Experiment gives TlCl (Pm-3m) a smallest direct gap of 3.42 eV. thallium chloride (TlCl) in F-43m was studied in r²SCAN, where its theoretical minimum vertical band gap equals 3.550 eV.

AgCl2F2In in P4mm was studied in r²SCAN, where its density of states within about 0.2 eV of the Fermi energy equals 0.180 states/eV per atom.

In experiments on HfTiO4 (orthorhombic alpha-PbO2 type, disordered, Pbcn), the formation enthalpy is -2034 kJ/mol (powder, 298 K, oxide-melt solution calorimetry with tabulated oxide enthalpies). hafnium titanate (HfTiO4) in I-4m2 was studied in r²SCAN, where its formation enthalpy equals -3.52 eV atom⁻¹.

GeMgP4Si2 in I-4 was studied in GGA-PBEsol, where its volume per atom equals 20.0 A^3/atom.

Within GGA-PBEsol, Al2GaMn2Pb in P4mm (lattice fixed to that of Mn2GaAl2Ge) is found to have a density of states within about 0.2 eV of the Fermi energy of 0.306 states/eV per atom, a spin polarization P close to the Fermi level of -9.94 % and a largest single-site spin moment (m_max) of 1.931 μ_B.

Cd3HgS2Se2 in Pmm2 (+0.75% biaxial strain parallel to (100)) was studied in GGA-PBEsol, where its volume per atom equals 26.7 A^3/atom.

Within optB88-vdW, Nb2Ru9Ta in Cmmm is found to have a density of states within about 0.4 eV of the Fermi energy of 1.126 states/eV per atom.

AlBi2FeO6 in P4/mmm was studied in GGA-PBE, where its volume per atom equals 11.0 A^3/atom.

Within rev-vdW-DF2, SSeSn in P3m1 (lattice fixed to that of GeSSe) is found to have a shear modulus (VRH average) of 30.67 GPa, a polycrystalline Young's modulus (Hill) of 80.44 GPa, an elastic stiffness coefficient c11 of 179.3 GPa, an elastic stiffness coefficient c12 of 62.91 GPa and an elastic stiffness coefficient c13 of 36.12 GPa.

Within LDA, CdO6Sn5 in Cm (+1.5% uniaxial strain parallel to [100]) is found to have a theoretical minimum vertical band gap of 1.234 eV.

GeO4Sn in Pmn21 (-1% biaxial strain parallel to (010)) was studied in SevenNet-0+D3(BJ) (machine-learned potential), where its volume per atom equals 10.9 A^3/atom.

HfZr in Pm-3m was studied in GGA-PBE, where its formation enthalpy equals 0.14 eV atom⁻¹.

Within LDA, InS3Sc in P63/mmc is found to have a volume per atom of 22.1 A^3/atom.

Within PBE+U, CaFe2O12Si4 in C2 is found to have a volume per atom of 11.7 A^3/atom.

Within GGA-PBEsol, AsGaIn3P3 in Pmm2 (+2.4% biaxial strain parallel to (001)) is found to have a theoretical minimum vertical band gap of 0.305 eV.

Hg3O14Pb3Sb2W in P321 was studied in CHGNet 0.3.0 (machine-learned potential), where its volume per atom equals 18.1 A^3/atom.